First-principles data

When In4ZnS3 (P2/c, No. 13) is calculated with PET-OMAD-S (machine-learned potential), the bulk elastic modulus is 52 GPa.
When Mn2FePd9 (P-3m1) is calculated with rVV10 (remark: doubtful: it includes the strain energy of another functional's geometry), the E_f is -0.14 eV atom⁻¹.
When Sc2InSe (R3m, No. 160) (keeping the Sc2InS lattice) is calculated with r²SCAN, the mean nearest-neighbor separation is 2.717 angstrom and the mean Se-site bond distance (CN = 6) is 2.621 angstrom.
When Hf3Pt (Cmcm, No. 63) (keeping the Hf3Co lattice) is calculated with BEEF-vdW, the N(E) within ~0.2 eV of EF is 1.087 states/eV per atom.
We ran GGA-PBEsol on KAlTe2 (P42/m, No. 84) and found that its Hill shear modulus is 2.15 GPa, its Young's modulus (Voigt–Reuss–Hill average) is 5.77 GPa, its ΔE relative to C2/c is 44.16 meV atom⁻¹, its Poisson's ratio (Hill) is 0.345 and its longitudinal wave velocity of the polycrystalline aggregate is 1.780 km/s.
When Ba2CuAgSb2 (P-6m2) (-1% uniaxial strain along [11-20]) is calculated with GGA-PBEsol, the theoretical bandgap energy is 0.00 eV.
We ran mBJ on YBiO4 (I41/amd, No. 141) (remark: doubtful) and found that its harmonic average of the effective mass of holes over crystal directions is 1.313 m_e.
When Fe2PdNi5 (Pmmm) is calculated with r²SCAN, the net magnetization is 1.27 Bohr magnetons per atom.
We ran GGA-PBEsol on Ta4Mo3Ir (Pmmm) (+0.8% biaxial strain in the (001) plane) and found that its V/N is 16.3 A^3/atom.
When Ba4Ta2O9 (P63/m, No. 176) (uniaxial strain ε = -1.2% along [1-100]) is calculated with GGA-PBEsol, the V/N is 17.5 A^3/atom. Experiment gives unstrained Ba4Ta2O9 (P63/m) a volume of 17.83 Å³/atom (diffraction).
When TiNbW2Ru4Co8 (I4mm) is calculated with r²SCAN, the V/N is 12.4 A^3/atom.
When NaCuIn2Se4 (Fmm2) is calculated with Hartree-Fock, the threshold energy for strong absorption (10 per micrometer) is 7.570 eV, the reflectance R at λ = 589 nm is 9.640 %, the refractive index at 589 nm is 1.901, the imaginary part of the refractive index at 589 nm is 0.000, the refractive index at 193 nm is 2.184 and the imaginary part of the refractive index at 193 nm is 0.000.
When Si2SbTe2Se (Pm, No. 6) is calculated with optB88-vdW, the V/N is 28.8 A^3/atom.
When MoAg4 (I4/mmm, No. 139) is calculated with r²SCAN, the N(E) within ~0.2 eV of EF is 0.392 states/eV per atom.
When Ta2MoO8 (Cmm2, No. 35) (+6.75% shear deformation between [010] and [001]) is calculated with AM05 (remark: doubtful: the cells may differ in a second way, such as a distortion that only some of them made, so their differences needn't come from the stated change), the theoretical minimum vertical band gap is 1.600 eV.
We ran rev-vdW-DF2 on alpha-nitrogen (N) (uniaxial strain ε = -1.2% along [110]) and found that its D_calc is 1.118 g/cc, its mean nearest-neighbor separation is 1.111 angstrom, its shortest bond length from N to its first coordination sphere is 1.111 angstrom, its longest N–neighbour distance in the first coordination sphere is 1.111 angstrom and its average Poisson strain is 0.557 %. Experimentally, unstrained N2 (α (cubic), Pa-3) has a density of 1.0265 g/cm³ (low temperature).